Computed values

At the PBE0@PBE level, perovskite potassium tantalate (biaxial ε∥ = +1.6%, (001) plane) shows a calculated smallest direct gap of 5.110 eV. Measurements on unstrained KTaO3 (Pm-3m) find a smallest direct gap of 4.35 eV (single crystal, spectroscopic ellipsometry).
According to DFT-PBE, ordered Ti2In0.5Al0.5C in P-6m2 has a density of states within about 0.2 eV of the Fermi level of 0.325 states/eV per atom.